DFT results

| Compound | Symmetry | System | observed | Theory | Calculated smallest direct gap [eV] |
|---|---|---|---|---|---|
| Na3TeO3F3 | #146 | pressure: 12 GPa | - | RS-DDH | 7.411 |
| CuInSnS4 | #82 | - | CuInSnS4 (I-4): band gap = 1.4 eV (nanostructure, UV-vis absorption) | HSE12s | 1.992 |
| wurtzite BN | - | - | BN (hexagonal (h-BN), P63/mmc): smallest direct gap = 6.4 eV (film, 300 K, photocurrent spectroscopy) | HISS | 11.05 |
| ScInW2O8 | #164 | pressure: 8 GPa | - | hybrid DFT (HSE06) | 3.263 |
| ScNaSe2 | #160 | in the unit cell of ScAgSe2 | - | hybrid DFT (HSE06) | 3.230 |
| AlSb | #136 | - | AlSb (F-43m): smallest direct gap = 2.27 eV (300 K) | hybrid DFT (HSE06) | 1.581 |
| Sb2Se2Te | R3m | -1.2% uniaxial strain along [1-100] | - | r2SCAN+D3(BJ) | 0.540 |
| ZrGeO4 | #12 | in the unit cell of TiGeO4 | - | hybrid DFT (HSE06) | 5.780 |